Calculated properties

At the OFR2 level, TiCrMo (Imma) shows a volume of 14.8 Å³/atom.
At the r2SCAN level, MgIr$_{3}$ (Imm2) (under biaxial strain of -1.5% in the (001) plane) shows a volume of 14.1 Å³/atom.
According to rVV10, C$_{2}$HgN$_{2}$S$_{2}$ (C2/m) has a volume of 19.7 Å³/atom. Measurements on it find a volume of 20.12 Å³/atom (diffraction).
According to HSE06, W$_{3}$S$_{8}$O (Cmmm) (under 4 GPa) has a volume of 24.9 Å³/atom.
At the PET-OMat-S (machine-learned potential) level, Y3AgZn3Si2 (P-62m) shows a volume of 19.7 Å³/atom.
At the rev-vdW-DF2 level, alpha-BeCl2 (Ibam) shows a volume of 21.6 Å³/atom. In experiments on it, the volume is 22.58 Å³/atom (diffraction).
According to MACE-MPA-0 (machine-learned potential), BaZn2 (P6/mmm) has a volume of 29.0 Å³/atom.
At the PET-MAD-S 1.6 (machine-learned potential) level, Ti$_{4}$ZrV$_{3}$Ge$_{4}$ (I-42m) shows a volume of 15.9 Å³/atom.
At the PET-OMat-S (machine-learned potential) level, Sc$_{3}$NiGa$_{3}$Si$_{2}$ (P-62m) shows a volume of 16.6 Å³/atom.
According to Stillinger-Weber (force field), Zn$_{5}$S$_{3}$Se$_{2}$ (R3m) has a volume of 21.0 Å³/atom.
At the HSE06 level, Hf$_{4}$C$_{3}$N (Pm-3m) shows a volume of 12.3 Å³/atom.
At the rMS-RPBEl level, AlB$_{3}$P$_{2}$As$_{2}$ (P3m1) shows a volume of 14.8 Å³/atom.
According to PBEsol, La2NiTe (R-3m) has a volume of 28.4 Å³/atom.
At the LDA level, Ba$_{2}$Zn$_{2}$SiGe (P-6m2) shows a volume of 25.5 Å³/atom.
At the r2SCAN+rVV10 level, Ru$_{5}$Ni (P-6m2) shows a volume of 13.0 Å³/atom.
According to MACE-MPA-0 (machine-learned potential), Mn6SiGe2 (P-62m) (remark: doubtful: it relaxed to a cell whose proportions differ from the given one's by over 8%) has a volume of 13.0 Å³/atom.